DFT results

Calculations on SrTiSi2O7 (Cmcm) (+0.75% uniaxial strain along [001]) with GW (G₀W₀@HSE06) yield a calculated energy band gap of 7.4 eV. Calculations on Cs<sub>2</sub>BaCaZnSe<sub>4</sub> (Cm, monoclinic) with DD-r²SCANH yield a calculated energy band gap of 3.4 eV. Calculations on AlTaPt<sub>2</sub> (Pmm2, orthorhombic) with r²SCAN yield a calculated energy band gap of 0.0 eV. Calculations on CuGaSnTe<sub>4</sub> (I-4, tetragonal) with LDA yield a calculated energy band gap of 0.0 eV. Calculations on VRuAs (F-43m, cubic) with M08-HX yield a calculated energy band gap of 3.4 eV. Calculations on Cd3ZnO4 (P-43m) with vdW-DF2 yield a calculated energy band gap of 0.0 eV. Experimentally, Cd3ZnO4 (alloy, Fm-3m) has an optical gap of 2.8 eV. Calculations on Ba<sub>2</sub>CaO<sub>3</sub> (C2/c, monoclinic) with HSE06 yield a calculated energy band gap of 4.5 eV. Calculations on Au<sub>4</sub>H<sub>4</sub>SeS<sub>3</sub> (Cm, monoclinic) (-2.4% biaxial strain in the (100) plane, other dimensions held) with r²SCAN-L yield a calculated energy band gap of 1.6 eV.